r2SCAN meta-GGA gives MnIr₂ [Immm] a largest atomic moment of 3.34 μB, a magnetisation of 0.00 T, a size of the spin polarisation at Fermi level of 0.00 % and a lead of parallel spins over the best other order of -174 meV per magnetic atom. r2SCAN+rVV10 predicts that SbO(PO4) [C2/c] has a density of 4.49 g/cm³, an energy above competing phases of -104 meV/atom and a cohesive energy of 4.90 eV/atom. HSE06 hybrid DFT predicts that YCuW₂O₈ [P2/c] has a theoretical band gap of 2.45 eV. r2SCAN meta-GGA gives Ti₂NbBi [P4/mmm] a shear modulus of 63 GPa and a Young's modulus of 161 GPa. r2SCAN+rVV10 gives TlAgHgSe₃ (100) [Cm] a surface energy of 0.42 J/m2. anisotropic Eliashberg theory in PBEsol gives shandite-type Ni₃In₂S₂ a superconducting temperature by anisotropic Eliashberg theory of 0.0 K. TASK predicts that ScInTe3 [R3m] has a theoretical band gap of 1.32 eV. r2SCAN+rVV10 gives HfZr2N4 [Pnma] a bulk modulus of 218 GPa. r2SCAN meta-GGA gives ScNi₂B₂C (scandium nickel borocarbide) [I4/mmm] a ratio of the second-greatest to the greatest of the three principal plasma energies of 1, a share of sunlight that a flat surface absorbs of 46 %, a transmittance of daylight through a film 10 nm thick of 27 %, a plasmonic quality −ε1/ε2 at 633 nm of 0.00, a reflectance at 633 nm of 53 % and a contrast of the reflectance between polarisations at 633 nm of 0 points. r2SCAN+rVV10 predicts that beta-gallium(II) sulfide has an energy of formation of -0.77 eV/atom. Measurements on it find a formation enthalpy of -194.1 kJ/mol (298 K). r2SCAN+rVV10 gives Ti₂NbO₆ [P4₂/mnm] a largest atomic moment of 0.27 μB, a magnetisation of 0.12 T, a size of the spin polarisation at Fermi level of 88 % and a lead of parallel spins over the best other order of 11 meV per magnetic atom. DD-RSH-CAM with spin-orbit coupling gives NaGaTe2 [I4/mcm] a theoretical band gap of 1.00 eV. r2SCAN meta-GGA gives Ba₃BiRuIrO₉ [Cc] a net moment of 0.00 μB/atom. first-order quasi-harmonic phonons in HSE06 (with r2SCAN's k-mesh correction) predicts that chalcopyrite magnesium germanium phosphide has a highest thermal expansion in any direction at 300 K by HSE06 of 6.6 10⁻⁶/K. the Boltzmann equation for a metal (on r2SCAN's electron-phonon coupling, with PBEsol's spin-orbit correction) gives Hf₄WN₄ [I4/m] a mean free path of electrons at 300 K in r2SCAN, with any correction for spin-orbit coupling of 8.4 nm, a phonon-limited resistivity at 300 K in r2SCAN, with any correction for spin-orbit coupling of 39.36 μΩ cm, a resistivity at 300 K of a square wire 8 nm wide in r2SCAN, with any correction for spin-orbit coupling of 56.2 μΩ cm, a Drude lifetime of the electrons at 300 K in r2SCAN, with any correction for spin-orbit coupling of 10.4 fs, a ratio of the highest to the lowest resistivity by direction of 2.53 and a phonon-limited resistivity at 300 K along the best direction of 31.43 μΩ cm. strained cells' levels (r2SCAN, without spin-orbit coupling) gives Ag₃AuTe₂ [I4₁32] a holes' deformation potential of 2.8 eV. r2SCAN meta-GGA predicts that NaTaN2 [R-3m] has a shear modulus of 107 GPa and a Young's modulus of 258 GPa. r2SCAN meta-GGA gives Nb₄Ru [R3̄m] a phonon-limited resistivity at 300 K along the best direction in r2SCAN of 9.19 μΩ cm, a ratio of the highest to the lowest resistivity by direction in r2SCAN of 1.21, a phonon-limited resistivity at 77 K by Ziman's formula in r2SCAN of 1.24 μΩ cm, a rise of the phonon-limited resistivity with temperature at 300 K in r2SCAN of 0.373 % per K, a Drude lifetime of the electrons at 300 K in r2SCAN of 14.6 fs and a plasma energy in r2SCAN of 5.87 eV. DFT (PBEsol) gives HfZr₅N₆ [C2/m] (compare: mixture) a volume in PBEsol of 11.73 Å³ per atom and a formation energy in PBEsol of -1.927 eV per atom. HSE06 hybrid DFT gives NaSbS₂ (sodium antimony disulfide) [C2/m] a theoretical least direct gap of 0.77 eV. When NaSbS2 (alloy, Fm-3m) is measured, the smallest direct gap is 2.0 eV (film, optical absorption). r2SCAN+rVV10 predicts that CdIn₄Sb₄Se [R3m] (remark: without scattering by electrons) has a lattice thermal conductivity along a at 300 K by the Boltzmann equation in r2SCAN of 6.81 W/(m K), a lattice thermal conductivity along b at 300 K by the Boltzmann equation in r2SCAN of 6.81 W/(m K), a lattice thermal conductivity along c at 300 K by the Boltzmann equation in r2SCAN of 6.10 W/(m K), a mean lattice thermal conductivity with one isotope of each element at 300 K by the Boltzmann equation in r2SCAN of 6.61 W/(m K) and a lattice thermal conductivity in its best direction at 300 K by the Boltzmann equation in r2SCAN of 6.81 W/(m K). r2SCAN meta-GGA predicts that the (110) surface of La4CoSn [C2/m] has a work function of 3.07 eV. Eliashberg theory (on r2SCAN's linear response, with PBEsol's spin-orbit correction) gives Pt₈Au [Immm] a product of λ and the phonons' mean square energy of 63.1 meV² and a logarithmic mean energy of the phonons that couple in r2SCAN, with any correction for spin-orbit coupling of 10.5 meV. MPB, on r2SCAN gives Pb₂TiO(AsO₄)₂ [C2/c] (gap: own) a shortest wavelength at which a waveguide's dispersion is anomalous of 850 nm. r2SCAN+U predicts that the (0001) surface of Sr2Mo3O8 [P63mc] (remark: may be polar) has a surface energy of 0.87 J/m2. r2SCAN+U with the gap of HSE06, with independent particles predicts that Ni₅(SeO₃)₄Br₂ [P1̄] has a film's extinction coefficient k at 193 nm of 0.66 and a film's refractive index n at 193 nm of 2.41. r2SCAN meta-GGA gives Mn₂Ga₃ [P4/m] an energy of formation of -0.17 eV/atom. r2SCAN meta-GGA predicts that Cu₂ZnSiTe₂S₂ [Fmm2] (temperature: 300) has a lattice thermal conductivity along c at 300 K by the Boltzmann equation in r2SCAN of 4.06 W/(m K). DFT (PBEsol) gives Sc₄Se₃S₂ [C2/m] an energy of formation of -1.85 eV/atom. an optimally tuned hybrid (PBE-based) predicts that MgZnTeS [R3m] has a tuned share of exact exchange at short range of 35.7 % and a spread of the Wannier function that it's tuned on of 3.25 Å². r2SCAN with independent particles and HSE06's gap, where absorption reaches 1 per μm predicts that AsIO₅ [Cc] (gap: HSE06, wavelength: 589, thickness: 500) has a photon energy at which absorption reaches 1 per μm of 3.96 eV. r2SCAN meta-GGA predicts that BaGeTeO₆ [P312] has a lattice thermal conductivity in its best direction at 300 K by the Boltzmann equation in r2SCAN of 10.01 W/(m K).